We ran r²SCAN+U on Pr8Mn7GeO24 (P-1) (remark: 4f moments left out) and found that its net spin moment is 0.7 Bohr magnetons per atom.
When TaRhSn (P$\bar{6}$2m) is calculated with r2SCAN, the heat of formation is -0.2 eV per atom.
When EuRu2P2 (I4/mmm) is calculated with r²SCAN+rVV10, the heat of formation is -1.1 eV per atom.
We ran r²SCAN+U on trirutile-type Li$_2$TiF$_6$ and found that its cell volume per atom is 11 Å³/atom. In experiments on Li2TiF6 (P42/mnm), the volume is 10.64 Å³/atom (diffraction).
We ran PBE on SbAsO$_3$ (P2$_1$/c) and found that its calculated minimum direct band gap is 3.76 eV.
We ran r²SCAN+rVV10 on CsLuSnS$_4$ (P2$_1$/m) and found that its heat of formation is -1.4 eV per atom.
We ran PBE on Ta$_3$W$_4$Al (I4/mmm) and found that its D$_{calc}$ is 16.12 g cm⁻³, its energy relative to competing phases is 152 meV atom⁻¹, its cohesive energy is 7.67 eV per atom and its D(E$_F$) is 0.89 per eV per atom.
We ran LDA on ZrCoAs (Pnma) and found that its heat of formation is -1.0 eV per atom.
We ran r²SCAN+U on BaFeO$_2$ (I4/mmm) and found that its heat of formation is -2.2 eV per atom.
We ran r2SCAN on SrSiF$_6$ (Fm$\bar{3}$m) and found that its net spin moment is 0.0 Bohr magnetons per atom.
When Sr$_2$ZrReO$_6$ (C2/m) is calculated with r2SCAN, the cell volume per atom is 13 Å³/atom.
When fluorite-type NbH$_2$ is calculated with r2SCAN, the net spin moment is 0.0 Bohr magnetons per atom.
When Gd$_5$Pt$_2$In$_4$ (Pbam) is calculated with r2SCAN (remark: the magnetic order is undecided), the largest local moment is 7.38 μB, the volume magnetization μ$_{0M}$ is 0.34 T, the absolute spin polarisation at the Fermi level is 21 % and the E(lowest non-FM order) − E(FM) is -7 meV per magnetic atom.
When Os$_3$C$_4$O$_4$Br$_8$ (P$\bar{1}$) is calculated with r²SCAN+rVV10, the largest local moment is 1.16 μB, the volume magnetization μ$_{0M}$ is 0.00 T and the E(lowest non-FM order) − E(FM) is -5 meV per magnetic atom.
We ran r²SCANh on Sr2MgMn2P2O2 (I4/mmm) and found that its calculated minimum direct band gap is 1.75 eV and its D$_{calc}$ is 4.38 g cm⁻³.
We ran r2SCAN on Cs$_8$Mn$_2$S$_9$ (P1) and found that its heat of formation is -1.2 eV per atom.